| Compound | Symmetry | System | Functional | Remark | Result | lab value |
|---|---|---|---|---|---|---|
| TiMoN | P3m1 | - | GGA-PBEsol | - | formation energy -1.0 eV per atom | - |
| half-Heusler LiZnAs | F-43m | -3% biaxial strain in the (001) plane | PET-OMat-S+D3(BJ) (machine-learned potential) | - | volume 16 Å³ per atom | - |
| rock-salt LiCl | Fm-3m | -1.5% biaxial strain in the (110) plane | GGA-PBEsol | without LO-TO splitting | highest zone-center phonon 243 cm⁻¹ | LiCl (Fm-3m): highest zone-centre phonon = 201 cm⁻¹ (film, far-infrared transmission) |
| PtCoO2 | R-3m | - | TPSS | - | density of states within about 0.2 eV of the Fermi level 0.163 states/eV per atom; mean Fermi velocity 6.455 10⁵ m/s | - |
| ordered Zn₀.₂₅Cd₀.₇₅Te | P4̄3m | - | GGA-PBEsol | - | density 5.809 g/cm³; mean distance to the nearest neighbour 2.710 Å; lattice constant a 6.391 Å; mean distance from Cd to its 4 nearest neighbours 2.808 Å; mean distance from Zn to its 4 nearest neighbours 2.651 Å | - |
| AgLi₂Ge | F4̄3m | - | GGA-PBEsol | without LO-TO splitting | highest zone-center phonon 377 cm⁻¹ | - |
| sodium antimony hexafluoride (NaSbF₆) | Fm3̄m | at 6 GPa | PBE0@PBE | - | calculated band gap 8.8 eV | - |
| hcp elemental cadmium | P6₃/mmc | - | vdW-DF-C09 | - | volume 20 Å³ per atom | volume = 21.59 Å³/atom (diffraction) |